DFT results

[DSH] rock-salt BaO (Fm-3m): theoretical direct gap E_g,dir = 4.607 eV; vs lab value: smallest direct gap = 3.98 eV (NaCl type, single crystal, 2 K, direct gap at X point)
[DFT-LDA] Pb₂SiGe₃ (Cm), same cell size and shape as Sn₂SiGe₃: density of states within about 0.2 eV of the Fermi energy = 0.047 states/eV per atom
[PET-OMat-S (machine-learned potential)] TiAu₂Al intermetallic (P6₃/mmc): atomic volume = 18 A^3/atom
[r²SCAN] InGaAl2N4 (P-42m): atomic volume = 12 A^3/atom
[HSE] Ga₃P₂As (P6₃mc): theoretical electronic band gap = 1.8 eV
[HSE] VRb₂Cl₃F (Immm), ε_[001] = +1.6%, uniaxial (remark: not the ground state): atomic volume = 26 A^3/atom
[OFR2] titanium tantalum gallium carbide TiTaGaC (P3̄m1): atomic volume = 14 A^3/atom
[r²SCAN] Pd₁₀ZnCd intermetallic (C2/m): density = 11.39 g/cc, mean distance to the closest neighbouring atom = 2.726 Å, lattice constant a = 9.181 Å, b = 8.313 Å, lattice constant c = 4.813 Å, conventional-cell β = 99.61 deg
[GGA-PBEsol] Hf₃ZrSn₂ intermetallic (P4̄m2), biaxially strained by -1.5% in the (001) plane: density of states within about 0.2 eV of the Fermi energy = 0.642 states/eV per atom, total energy per atom referenced to zero strain = 5.033 meV per atom, average of the two in-plane principal stresses (tension taken as positive) = -2.355 GPa
[HSE] TaZrO₄F (P222₁): atomic volume = 13 A^3/atom
[r²SCAN] Ag₄KCsRb₂S₄ (C2/m), biaxially strained by -1% in the (100) plane: theoretical electronic band gap = 0.8 eV
[r²SCAN] titanium niobium carbide Ti₂NbC₂ (C2/c): theoretical electronic band gap = 0.0 eV
[r²SCAN] PbSn₃Ge₂Si₂ (C2): ΔH_f = 0.1 eV atom⁻¹
[r2SCAN+D3(BJ)-ATM] RuCu3 (I4/mmm): atomic volume = 12 A^3/atom
[HSE] monoclinic zirconium oxide: theoretical electronic band gap = 5.2 eV; vs lab value: band gap = 5.83 eV (monoclinic, direct)
[MACE-MPA-0 (machine-learned potential)] ScZrCu₄Ga₂ intermetallic (P6̄m2): elastic constant C44 = 54.37 GPa, ν_H = 0.300, longitudinal sound velocity v_l (polycrystalline) = 5.196 km/s, S-wave velocity of the polycrystalline material = 2.777 km/s, Debye temperature (elastic) = 369.3 K
[r²SCAN] cadmium zinc telluride CdZn₃Te₄ (P4̄m2), biaxially strained by -1.6% in the (001) plane: atomic volume = 30 A^3/atom
[r2SCAN+D3(BJ)] strontium palladium fluoride SrPdF₆ (Fm3̄m): atomic volume = 20 A^3/atom
[AM05] BaSrAgBi intermetallic (F4̄3m): Hill shear modulus = 19.07 GPa, modulus of elasticity (Hill average) = 47.52 GPa, elastic constant C11 = 59.93 GPa, elastic constant C12 = 16.83 GPa, elastic constant C44 = 17.57 GPa, ν_H = 0.246
[r²SCAN] cesium magnesium cadmium arsenide CsMg₂Cd₂As₃ (P4mm) (remark: doubtful: two programs disagree under PBEsol): effective mass of electrons = 0.28 m0
[GW (G₀W₀@HSE06)] AlInB₂P₄ (Pmm2), under an applied pressure of 5 GPa: theoretical direct gap E_g,dir = 1.263 eV
[HSE] indium aluminum antimonide InAlSb₂ (Pmmn) (remark: doubtful: it relaxed to a cell whose proportions differ from the given one's by over 8%): theoretical electronic band gap = 0.0 eV
[r²SCAN] zinc blende aluminium arsenide, biaxially strained by +1% in the (111) plane: atomic volume = 23 A^3/atom; vs lab value: unstrained AlAs (F-43m): volume = 22.67 Å³/atom (diffraction)
[WC] PtCu₂ intermetallic (Cmcm): density of states within about 0.2 eV of the Fermi energy = 0.373 states/eV per atom
[vdW-DF3-opt2] Y2AuCuGe2 (P3m1): density of states within about 0.2 eV of the Fermi energy = 0.219 states/eV per atom
[r2SCAN+SOC] indium aluminum antimonide InAl₄Sb₅ (Cm): atomic volume = 30 A^3/atom
[GGA-PBEsol] MgAsSe₂Br (C2/m): atomic volume = 24 A^3/atom
[GGA-PBEsol] indium aluminum selenide InAlSe₂ (I4/mcm): elastic constant C33 = 91.13 GPa, elastic constant C44 = 23.38 GPa, highest zone-center phonon frequency of the computed cell = 424.2 cm^-1, ν_H = 0.221, longitudinal sound velocity v_l (polycrystalline) = 3.640 km/s, S-wave velocity of the polycrystalline material = 2.178 km/s
[GGA-PBEsol] K₆S₂Se (I4/mmm): theoretical electronic band gap = 2.2 eV
[TASK] indium gallium phosphide In₂GaP₃ (I4̄m2): theoretical electronic band gap = 1.9 eV
[GGA-PBEsol] HfScB4 (P6/mmm): elastic constant C33 = 413.3 GPa, elastic constant C44 = 232.5 GPa, ħω_p (directional average) = 5.450 eV, intraband plasma energy for polarisation parallel to the basal plane = 5.490 eV, intraband plasma frequency ω_p (E ∥ c) = 5.370 eV, orientation-averaged ρλ product = 11.87 10⁻¹⁶ Ω m²
[DD-RSH-CAM] LuNbS2O2 (C2): theoretical electronic band gap = 1.7 eV